DFT results

crystal  space group  system  method  remark  result  measured
InGaSc₅Sb₇  R3m, #160  -  r2SCAN  -  mean electron effective mass 0.09 electron masses  -
Ta3Hf3GeSi2  P-62m  -  PET-OMat-S (machine-learned potential)  without LO-TO splitting  highest zone-center phonon frequency 370 cm⁻¹  -
Sr₂ScBiO₆  Fm3̄m, #225  -  r2SCAN  -  volume 14.1 Å³ per atom  -
ordered Hf₀.₂₅Zr₀.₇₅Si₂  P1̄, #2  -  HSE06  -  theoretical band gap 0.00 eV  -
ordered In₀.₂₅Al₀.₇₅As₀.₈₇₅P₀.₁₂₅  P3m1, #156  -  PET-OMat-S (machine-learned potential)  -  bulk modulus 64 GPa  -
ilmenite nickel titanium trioxide  -  -  PBEsol+SOC  not the ground state  net magnetic moment 0.40 μB per atom  saturation moment per atom 0.446 μB (in a saturating field, 1.5 K, pulsed-field magnetisation)
calcium selenate  I4₁/a, #88  in the CaMoO₄ lattice  LDA  doubtful  hole mass (harmonic mean over directions) 2.801 m_e  -
NiFe  R3̄m, #166  -  SevenNet-l3i5 (machine-learned potential)  -  energy relative to the P42/mmc structure 48.25 meV/atom  -
Pt₂NiAgCo₈  P2/m, #10  in the Pt₂NiAgCu₈ lattice  PBEsol  -  theoretical band gap 0.00 eV  -
In₃BNAs₃  R3m, #160  -  PBEsol  -  formation energy 0.59 eV per atom  -
NaAu₃MnTe₄  P4̄3m, #215  in the NaAu₃TiTe₄ lattice  rMS-RPBEl  -  net magnetic moment 0.35 μB per atom  -
SrPtAu4  P-6m2  -  r2SCAN  -  formation energy -0.50 eV per atom  -